First-principles data

Calculations on monoclinic Cd₅S₄Se in Cm with HSE06@PBE yield a calculated smallest direct gap of 1.796 eV.
With HSE06, we obtain for a 2D slab of molybdenum disulfide (biaxial strain ε_∥ = +1%) a calculated smallest direct gap of 2.176 eV.
With HSE06@PBE, we obtain for rhombohedral Li₂HN in R3m a calculated smallest direct gap of 3.973 eV.
Calculations on orthorhombic Al₄PAs₂Sb in Amm2 (same cell size and shape as Ga₄PAs₂Sb) with HSE06 yield a calculated smallest direct gap of 1.434 eV.
With PBE0@PBE, we obtain for α-platinum dioxide in P3̄m1 ((0001)-plane biaxial strain: +1.2%) a calculated smallest direct gap of 4.122 eV.
With GFN1-xTB (tight binding), we obtain for 24R-silicon carbide ((0001)-plane biaxial strain: +0.5%) a calculated smallest direct gap of 2.833 eV. As measured, unstrained SiC (cubic, F-43m) has a smallest direct gap of 6.0 eV (300 K).
With PBE0@PBE, we obtain for monoclinic Ga₂Al₄As₃Sb₃ in Cm ([100], [010] shear strain component = +2.25%) a calculated smallest direct gap of 1.620 eV.
Calculations on monoclinic Cs₂PdI₂F₄ in C2/m (ε_[010] = -1%, uniaxial) with PBE (remark: doubtful: the cell may not be fully relaxed) yield a calculated smallest direct gap of 0.642 eV.
Calculations on monoclinic In₃AlSb₂As₂ in C2 (ε_biax = +1.6% in the (100) plane, all other strains zero) with r2SCAN yield a calculated smallest direct gap of 0.270 eV.
Calculations on trigonal Al₄Se₃S in P3m1 with LDA yield a calculated smallest direct gap of 2.016 eV.
Calculations on tetragonal silver tetrafluoroaurate in I4/mcm with MS2 yield a calculated smallest direct gap of 1.344 eV.
With HSE06@PBE, we obtain for rhombohedral Pb₂SnHfO₆ in R3m (remark: doubtful: the step to a band edge, which was taken from another method's bands, may not hold here) a calculated smallest direct gap of 4.538 eV.
Calculations on rhombohedral cesium hexafluoroantimonate in R3̄ with LDA yield a calculated smallest direct gap of 5.346 eV.
With PBE0, we obtain for CuAu-type InGaP₂ a calculated smallest direct gap of 2.261 eV. When InGaP2 (alloy, F-43m) is measured, the band gap is 1.9 eV (295 K).
With PBE, we obtain for orthorhombic TaNbO₅ in Pmm2 ((100)-plane biaxial strain: -1%) a calculated smallest direct gap of 2.628 eV.
With r2SCAN0, we obtain for trigonal titanium dioxide in P3₂21 (same cell size and shape as SnO₂) a calculated smallest direct gap of 6.428 eV. Measurements on unstrained TiO2 (anatase, I41/amd) find a smallest direct gap of 3.98 eV (experiment quoted from earlier work).
Calculations on monoclinic CdSnO₂ in P2₁/m with rev-vdW-DF2 yield a calculated smallest direct gap of 1.112 eV.
With HSEsol, we obtain for monoclinic Ba₂SrTi₃O₉ in Pm a calculated smallest direct gap of 4.164 eV.
With RPBE, we obtain for tetragonal silica in I4/mcm a calculated smallest direct gap of 5.423 eV. In experiments on SiO2 (P42/mnm), the optical gap is 8.75 eV (single crystal, 290 K, optical absorption threshold).
Calculations on Cs2PdC2 in P-3m1 with PBEsol yield a calculated smallest direct gap of 1.733 eV.
With r2SCANh, we obtain for trigonal Cu₂InAlSe₄ in P3̄m1 a calculated smallest direct gap of 1.728 eV.
Calculations on PbFCl-type zirconium oxysulfide ((001)-plane biaxial strain: -1.5%) with GW (G0W0@PBE) yield a calculated smallest direct gap of 1.505 eV.
Calculations on tetragonal Ge₂ZrTiO₆ in P4mm with PBEsol yield a calculated smallest direct gap of 2.799 eV.
Calculations on a 2D slab of GeSc₂SeTe₃ (biaxial strain ε_∥ = -0.5%) with HSEsol yield a calculated smallest direct gap of 1.041 eV.